Cr1 Mo5 Ta6 [Immm, no. 71], under biaxial strain of +3% in the (010) plane, other dimensions fixed
functional: hybrid DFT (HSE06)
theoretical band gap: 0.00 eV

bismuth diselenide [C2/m, no. 12], ε = -3.6% along [010], all other strain components zero
functional: HSE06+D3
theoretical band gap: 1.23 eV

In2 Pt3 [P63/mmc, no. 194], [0001], [11-20] shear strain component = +5.4%
functional: DFT (PBEsol)
theoretical band gap: 0.00 eV
lab value: unstrained In2 Pt3 (P63/mmc): band gap 0 eV (a metal, no gap)

Br3 Pb1 Tl1 [Pnma, no. 62]
functional: evGW0@PBEsol
theoretical band gap: 3.49 eV

LaPt5As [P4/mmm]
functional: LAK
theoretical band gap: 0.00 eV

Al1 Mg1 Sc1 Te4 [I-4, no. 82], uniaxial strain ∥ [110]: +1%
functional: hybrid DFT (HSE06)
theoretical band gap: 2.16 eV

Cu1 Ga1 Pd1 Pt1 [P4mm, no. 99]
functional: optB86b-vdW
theoretical band gap: 0.00 eV

Ag1 Ca1 Sb1 [P-6m2, no. 187]
functional: WC
theoretical band gap: 0.00 eV

C4 Te6 [P21/c, no. 14]
functional: DFT (PBEsol)
theoretical band gap: 0.40 eV

C20H10N2 [P-1, no. 2], under 1.5 GPa pressure
functional: DD-RSH-CAM
theoretical band gap: 1.92 eV

O7 Pb1 Ti3 [P21/m, no. 11], uniaxial strain ∥ [100]: -2%
functional: DFT (PBEsol)
theoretical band gap: 2.00 eV

C1 Fe1 Ga1 Zr2 [P4/mmm, no. 123]
functional: hybrid DFT (HSE06)
remark: not the ground state
theoretical band gap: 0.00 eV

Hg1 S2 Te1 Zn2 [P3m1, no. 156]
functional: HSE03
theoretical band gap: 0.00 eV

Br6 Ni1 Sr1 [R-3, no. 148]
functional: PBE0-1/3
theoretical band gap: 2.58 eV

InGaAlSb3 [P1], P1 order
functional: hybrid DFT (HSE06)
theoretical band gap: 0.00 eV

Sn4HfS4Se6 [P3m1], on the lattice of Sn4GeS4Se6
functional: rev-vdW-DF2
theoretical band gap: 0.50 eV

Fe4 Ni3 Pt1 [C2, no. 5], uniaxial strain ∥ [100]: +1.5%
functional: DFT (r2SCAN)
theoretical band gap: 0.00 eV

Cr3NbHf2N6 [P3m1], at 5 GPa
functional: DFT (r2SCAN)
theoretical band gap: 0.00 eV

Bi1 Ge1 Te3 [P21/m, no. 11]
functional: DFT-LDA
theoretical band gap: 0.00 eV

Ru2 Ta1 Ti1 [P4/mmm, no. 123]
functional: LAK
theoretical band gap: 0.00 eV

Mg1 Pb3 Se6 Sn2 [P3m1, no. 156], uniaxial strain ∥ [11-20]: -1%
functional: hybrid DFT (HSE06)
theoretical band gap: 0.24 eV

Y2ZrP3 [P-3m1]
functional: hybrid DFT (HSE06)
theoretical band gap: 0.00 eV

Zr2TiRh3 [Immm], +4.5% uniaxial strain along [001]
functional: DFT (r2SCAN)
theoretical band gap: 0.00 eV

As8 O8 S1 Te3 [P4/mmm, no. 123]
functional: hybrid DFT (HSE06)
theoretical band gap: 0.00 eV

Al4 Ba2 Cu1 Pt1 [Amm2, no. 38]
functional: DFT-LDA
theoretical band gap: 0.00 eV

Fe7 In1 N2 [Fm-3m, no. 225]
functional: PBEsol+DMFT
theoretical band gap: 0.00 eV

scandium orthophosphate [Cmcm, no. 63]
functional: evGW0@r²SCAN
theoretical band gap: 7.13 eV
lab value: ScPO4 (I41/amd): optical gap 7.0 eV (single crystal, excitonic)

B1 Hf2 Mn6 [Fm-3m, no. 225]
functional: DFT (PBEsol)
theoretical band gap: 0.00 eV

C1 Ge2 Si2 [Imm2, no. 44], under 8 GPa pressure
functional: DFT (r2SCAN)
theoretical band gap: 0.00 eV

B3 aluminium phosphide
functional: PBEsol+D3(BJ)
theoretical band gap: 1.46 eV
lab value: band gap 2.43 eV

iodine pentafluoride [Cmc21, no. 36]
functional: GW (G₀W₀@r²SCAN)
theoretical band gap: 9.01 eV

antiperovskite Ba3SnO [Pm-3m, no. 221], under biaxial strain of +3% in the (001) plane, other dimensions fixed
functional: SCAN+rVV10
theoretical band gap: 0.00 eV